According to PBE+rVV10L, ReAsBr in P-6m2 has a theoretical Eg of 0.00 eV.

According to LAK, Al4In4NP7 in Cm, no. 8 has a theoretical Eg of 0.52 eV.

According to GGA-PBE, AuSrAs in P6_3/mmc, no. 194 (biaxially strained by -3% in the (10-10) plane) has an elastic strain energy of 15.97 meV per atom and a mean biaxial stress (tension positive) of -3.465 GPa.

According to TPSS, lanthanum vanadium trioxide (LaVO3) in Pm-3m, no. 221 (remark: not the ground state; doubtful) has a spin polarisation near the Fermi level of 88.40 % and a largest on-site spin moment of 1.653 μB. When LaVO3 (phase not stated) is measured, the ordered moment is 1.3 μB (for V, C-type antiferromagnetic phase, approximate).

According to GFN1-xTB (tight binding), Mo2W2S7Se in Pm, no. 6 (biaxially strained by -2.4% in the (001) plane) (remark: doubtful: it relaxed to a cell whose proportions differ from the given one's by over 8%) has a theoretical smallest valence-to-conduction band gap at the same k-point of 1.578 eV.

According to GGA-PBE, LiPSe2 in Cc has a unit cell dimension a of 12.33 Å, a unit cell dimension b of 5.580 Å, a unit cell dimension c of 5.533 Å, a mass density of 3.691 g/cm3, a mean nearest-neighbor separation of 2.399 Å and a ∠(a, c) of the conventional cell of 112.2 deg.

According to GGA-PBE, L12 Zn3Mn in Pm-3m, no. 221 (antiferromagnetic order between adjacent (110) planes) has a cell volume per atom of 13.9 Å³ per atom. Measurements on Zn3Mn (Pm-3m) find a volume of 14.38 Å³/atom (diffraction).

According to HSE06@PBE, AlGa2BN4 in P3m1, no. 156 has a theoretical smallest valence-to-conduction band gap at the same k-point of 4.303 eV.

According to r²SCAN, Si7Ge3Sn4 in R3m, no. 160 (at 4.5 GPa) has a D(E) averaged from about 0.4 eV below to about 0.4 eV above EF of 0.102 states/eV per atom.

According to DFT-LDA, CaSrSn2O6 in P4/mmm (remark: doubtful) has a hole conductivity effective mass (directional harmonic mean) of 0.907 mₑ.

At the r²SCAN level, Ga10Mn2HfSr in Pmmm, no. 47 (biaxially strained by +2.4% in the (001) plane) shows a D(E) averaged from about 0.4 eV below to about 0.4 eV above EF of 0.580 states/eV per atom.

According to PBE+U, KFeRuF6 in Imma has a cell volume per atom of 16.3 Å³ per atom.

At the WC level, CoTi in Pm-3m, no. 221 (at 8 GPa) (remark: doubtful) shows a net magnetic moment μ of 0.29 Bohr magnetons per atom.

At the RPBE level, a nanosheet of VZrS4 shows an electron work function of 5.97 eV.

According to GGA-PBEsol, Ga4InBN6 in P3m1, no. 156 has a mass density of 6.082 g/cm3, a mean nearest-neighbor separation of 1.862 Å, a unit cell dimension a of 3.146 Å, a unit cell dimension c of 15.56 Å and a B-site bond length averaged over the 4 nearest neighbours of 1.791 Å.

According to r²SCAN, C3Si in P3m1 has a theoretical smallest valence-to-conduction band gap at the same k-point of 3.476 eV.

According to PBE+rVV10L, L21 AlFeCo2 (+1.5% [001] uniaxial strain, lateral dimensions fixed) (remark: doubtful) has a D(E) averaged from about 0.2 eV below to about 0.2 eV above EF of 0.256 states/eV per atom and a spin polarisation near the Fermi level of 69.47 %.

According to GGA-PBEsol, YSc2N3 in Immm, no. 71 has a polycrystalline shear modulus in the Voigt-Reuss-Hill approximation of 144.9 GPa, an isotropic Young's modulus in the Voigt–Reuss–Hill (VRH) scheme of 348.0 GPa, a VRH Poisson's ratio of 0.201, an aggregate compressional wave velocity VP of 8.811 km/s, a speed of sound (shear waves, polycrystal) of 5.389 km/s and a θD from elastic constants of 768.4 K.

At the PBE+U level, MnSr2Si2O8 in P4bm, no. 100 shows a cell volume per atom of 13.8 Å³ per atom.

At the GGA-PBEsol level, Ti6AlSiC4 in P-6m2 (-0.75% biaxial strain in the (0001) plane) shows a unit cell dimension a of 3.026 Å, a unit cell dimension c of 18.10 Å, a mass density of 4.517 g/cm3, a mean nearest-neighbor separation of 2.195 Å, a minimum distance from Al to its nearest neighbors of 2.866 Å and a maximum first-shell bond length around aluminum of 3.026 Å. Measurements on unstrained Ti3Si0.5Al0.5C2 (alloy, P63/mmc) find a density of 4.35 g/cm³ (polycrystal, 298 K).

According to GGA-PBE, Mn2LuCsO6 in P-6m2, no. 187 (at 6 GPa) has a theoretical Eg of 0.00 eV.

According to SCAN, Mg2PI in P3m1 has a hole conductivity effective mass (directional harmonic mean) of 0.451 mₑ.

According to revTPSS, NbCs3O8 in I-42m, no. 121 (remark: doubtful: it includes the strain energy of another functional's geometry) has a ΔHf of -1.36 eV/atom.

According to GGA-PBE, NbTaRb2O6 in Fm-3m, no. 225 (at the lattice parameters of K2TaNbO6) has a theoretical smallest valence-to-conduction band gap at the same k-point of 1.762 eV.